Computed values

compound, space group, case, theory, remark, result, observed
Cs4HfSnCl12, "R-3m, no. 166", +1.5% biaxial strain in the (10-10) plane, DFT-PBEsol, -, strain perpendicular to the (10-10) plane -0.968 %, -
chalcopyrite MgSiP2, I-42d, +3% biaxial strain in the (001) plane, HSE06@PBE, -, computed Eg^dir 1.778 eV, "unstrained MgSiP2 (chalcopyrite, I-42d): band gap = 2.34 eV (UV-vis-NIR transmittance)"
Zr2Nb3C2N3, "I4mm, no. 107", -1.5% biaxial strain in the (100) plane, DFT-PBE, -, c-axis lattice parameter 22.42 Å; ρ_calc 7.691 g cm⁻³; average distance from each atom to its closest neighbor 2.205 Å; shortest C–neighbor distance in the first coordination shell 2.165 Å; maximum distance from C to its first-shell neighbors 2.306 Å; strain perpendicular to the (100) plane 1.177 %, -
gallium-III, "I4/mmm, no. 139", -, MACE-MPA-0 (machine-learned potential), -, mean atomic volume 18.8 Å³/atom, "Ga (Cmcm): volume = 18.68 Å³/atom (257 K, diffraction)"
2H-tungsten diselenide, -, at 2 GPa, PET-MAD-S 1.6+D3(BJ) (machine-learned potential), -, mean atomic volume 19.9 Å³/atom, WSe2 (P63/mmc) at ambient pressure: volume = 20.15 Å³/atom (diffraction)
Ti6CN5, "P2/m, no. 10", +2.4% biaxial strain in the (001) plane, DFT-PBEsol, -, length of lattice vector a 5.297 Å; lattice parameter b 3.054 Å; c-axis lattice parameter 7.201 Å; ρ_calc 5.264 g cm⁻³; average distance from each atom to its closest neighbor 2.124 Å; shortest N–neighbor distance in the first coordination shell 2.121 Å, -
titanium aluminum carbide 312 MAX phase, -, -, DFT-PBE, -, density of electronic states g(E) within roughly 0.4 eV on either side of the Fermi level 0.328 states/eV per atom, -
Mo4S6SeTe, "Pm, no. 6", -, GFN1-xTB (tight binding), doubtful: it relaxed to a cell whose proportions differ from the given one's by over 8%, harmonic average of the effective mass of holes over crystal directions 1.204 m_e, -
TiCrP, "P-62m, no. 189", at 10 GPa, DFT-r2SCAN, -, density of electronic states g(E) within roughly 0.2 eV on either side of the Fermi level 0.458 states/eV per atom, -
face-centered cubic gold, -, -, DFT-PBE, -, mean atomic volume 18.2 Å³/atom, "volume = 16.88 Å³/atom (293 K, diffraction)"
HZO, "P-4m2, no. 115", +3.6% shear strain between [001] and [110], DFT-PBEsol, -, average distance from each atom to its closest neighbor 2.063 Å; shortest Hf–neighbor distance in the first coordination shell 2.056 Å; maximum distance from Hf to its first-shell neighbors 2.066 Å, -
LaYCr2O6, "R3, no. 146", -, PBE0, -, computed Eg^dir 5.213 eV; largest on-site spin moment 2.834 μ_B, -